Computed values

crystal  space group  case  functional  remark  result  experiment
intermetallic NbRh (010) surface  P2₁/m, no. 11  6.8 Å slab  optPBE-vdW  -  work function 4.7 eV  -
intermetallic Ti₃TaIn₂ (101̄0) surface  P3̄m1, no. 164  12.1 Å slab  r2SCAN+SOC  -  work function 4.0 eV  -
Zn₂Sn₂P₃Sb  C2, no. 5  Se replacing Sb (Se_Sb), site fraction 1/4  DFT-PBEsol  -  calculated gap between filled and empty levels 0.000 eV  -
potassium tin tribromide  Cmcm, no. 63  -  DFT-PBEsol  -  bulk modulus 20 GPa  -
B2 ScIr  -  -  DFT-PBEsol  -  volume 16 Å³/atom  volume 16.48 Å³/atom (diffraction)
rubidium zinc phosphide (RbZnP)  P6₃/mmc, no. 194  -  r2SCAN+D4  doubtful  mean electron effective mass 0.41 m_e  -
SrPtPoO₆  P312, no. 149  neutral O vacancy (V_O), relative to the pure elements, supercell of 27 atoms  BEEF-vdW  -  formation energy 2.0 eV  -
intermetallic V₃W₃Mo₂  Immm, no. 71  -  DFT (r2SCAN)  -  density of states within about 0.2 eV of the Fermi level 0.539 states/eV per atom  -
TaOCl₂Br  C2/m, no. 12  neutral Ta vacancy (V_Ta), relative to the pure elements, supercell of 30 atoms  MACE-MPA-0+D3(BJ) (machine-learned potential)  -  formation energy 8.4 eV  -
SrY2S3  P-3m1  Se substituting for S (next to 6 Y), 1 in 12  vdW-DF3-opt2  -  density of states within about 0.4 eV of the Fermi level 0.331 states/eV per atom  -
Cs4Ag2PBi  Amm2  neutral Ag-on-Bi antisite, 32-atom cell  DFT (r2SCAN)  -  mean outward shift of the defect site's first shell of neighbours 0.298 Å; largest shift of a host atom 0.473 Å  -
mercury rhodium fluoride (HgRhF₆)  R3̄, no. 148  neutral Hg vacancy (V_Hg), relative to the pure elements, supercell of 32 atoms  hybrid DFT (HSE06)  doubtful: it includes the strain energy of another functional's geometry  formation energy 4.3 eV  -
Ti2NbAl3  P-3m1  (11-20) surface, 6.8 Å film  DFT (LDA)  -  work function 4.3 eV  -
Mo₂SSe₂Te  Cm, no. 8  -  HSE06+D3  -  mean spacing of the layers 6.759 Å  -
rubidium lithium mercury fluoride (RbLiHgF₆)  P312, no. 149  (112̄0) facet, 10.8 Å slab  HSE12s+SOC  -  ionization energy 9.0 eV  -
intermetallic AuCu₆Sn₅  Pm, no. 6  neutral antisite Sn on the Cu sublattice (Sn_Cu) (next to 1 Au, 2 Cu and 5 Sn), 24-atom simulation cell  r2SCAN+rVV10+SOC  -  density of states within about 0.4 eV of the Fermi level 0.323 states/eV per atom  -
LiLuF4  I41/a  -  WC  -  calculated smallest direct gap 7.453 eV  band gap 10.4 eV (scheelite, single crystal)
intermetallic CsNa₅Bi₂ (112̄0) surface  P3m1, no. 156  10.9 Å slab  DFT-PBEsol  -  mean distance to the nearest neighbour 3.201 Å; distance between the film's outermost nuclei 8.969 Å; shortest distance between two atoms 3.012 Å  -
Pt4NiGa  Cmmm  -  PBEsol+DMFT  -  largest lasting moment of a d shell in the paramagnet 0.389 μB; largest instantaneous moment of a d shell 1.061 μB; mass enhancement of the quasiparticles 1.469  -
Ga6P4SbAs  C222  neutral As-on-Ga antisite (next to 4 P), 48-atom cell  hybrid DFT (HSE06)  -  mean outward shift of the defect site's first shell of neighbours 0.137 Å; largest shift of a host atom 0.154 Å  -
Ga₄TeS₃  Cm, no. 8  -  r2SCAN+D3(BJ)  -  volume 24 Å³/atom  -
magnesium acetylide  P4₂/mnm, no. 136  Ba replacing Mg (Ba_Mg), site fraction 1/8  r2SCAN+rVV10  doubtful: it includes the strain energy of another functional's geometry  substitution energy 1.0 eV  -
Sc₅PS₄  Immm, no. 71  neutral S vacancy (V_S) (site 2 of 2), 30-atom simulation cell  DFT (r2SCAN)  -  density of states within about 0.4 eV of the Fermi level 0.479 states/eV per atom  -
Al₂BP₃  Imm2, no. 44  -  r2SCAN+D3(BJ)  -  formation energy -0.5 eV/atom  -